Computed values

Formula  Symmetry  measured  Method  Remark  Result
TiCrC2  P63/mmc  -  r²SCAN  -  largest atomic magnetic moment 0.62 μ_B; saturation magnetization 0.00 T; absolute spin polarisation at the Fermi level 0.00 %; FM stabilisation energy against the most favourable competing order -5 meV per magnetic atom
L12 Mn3Sb  #221  -  r²SCAN  -  largest atomic magnetic moment 4.00 μ_B; saturation magnetization 0.57 T; absolute spin polarisation at the Fermi level 49 %; FM stabilisation energy against the most favourable competing order -119 meV per magnetic atom
Cu5O2(PO4)2  P-1  -  r2SCAN+U  -  largest atomic magnetic moment 0.70 μ_B; saturation magnetization 0.00 T; FM stabilisation energy against the most favourable competing order -15.8 meV per magnetic atom
orthorhombic LaGe  #62  -  r²SCAN  the magnetic order is undecided  largest atomic magnetic moment 0.07 μ_B; saturation magnetization 0.00 T; absolute spin polarisation at the Fermi level 0.00 %; FM stabilisation energy against the most favourable competing order -3 meV per magnetic atom
ZnVO3  C2/c  -  r2SCAN+U  the magnetic order is undecided  largest atomic magnetic moment 0.82 μ_B; saturation magnetization 0.22 T; FM stabilisation energy against the most favourable competing order 1 meV per magnetic atom
orthorhombic Ni2CaO4  #63  -  r²SCAN  the magnetic order is undecided  largest atomic magnetic moment 0.92 μ_B; saturation magnetization 0.34 T; absolute spin polarisation at the Fermi level 100 %; FM stabilisation energy against the most favourable competing order 4 meV per magnetic atom
orthorhombic CoBiO3  #62  CoBiO3 (tetragonal, P4mm): ordered moment = 3.24 μB (for Co)  r2SCAN+U  -  largest atomic magnetic moment 2.90 μ_B; saturation magnetization 0.00 T; FM stabilisation energy against the most favourable competing order -40 meV per magnetic atom
ZnCoFe4O8  R3m  Co0.5Zn0.5Fe2O4 (alloy, Fd-3m): saturation moment per atom = 0.8286 μB (nanostructure, 4 K, VSM to 10 T)  HSE  the magnetic order is undecided  largest atomic magnetic moment 4.00 μ_B; saturation magnetization 1.02 T; FM stabilisation energy against the most favourable competing order -117 meV per magnetic atom
full-Heusler AlFeCo2  -  saturation magnetisation = 1.23 T (bulk); CoFe0.5Al0.5 (Pm-3m): ordered moment = 2.68 μB (film, 10 nm, for Fe, 300 K, XMCD sum rules)  r²SCAN  -  largest atomic magnetic moment 2.93 μ_B; saturation magnetization 1.29 T; absolute spin polarisation at the Fermi level 64 %
hexagonal Fe3Ge2Si  #191  -  r²SCAN  -  largest atomic magnetic moment 2.16 μ_B; saturation magnetization 0.00 T; absolute spin polarisation at the Fermi level 0.00 %; FM stabilisation energy against the most favourable competing order -14 meV per magnetic atom
Ag2MnSnS4  Pmn21  -  r²SCAN  -  largest atomic magnetic moment 4.18 μ_B; saturation magnetization 0.00 T; FM stabilisation energy against the most favourable competing order -7 meV per magnetic atom
Mn2VGe  I4/mmm  -  r²SCAN  -  largest atomic magnetic moment 3.46 μ_B; saturation magnetization 0.98 T; absolute spin polarisation at the Fermi level 45 %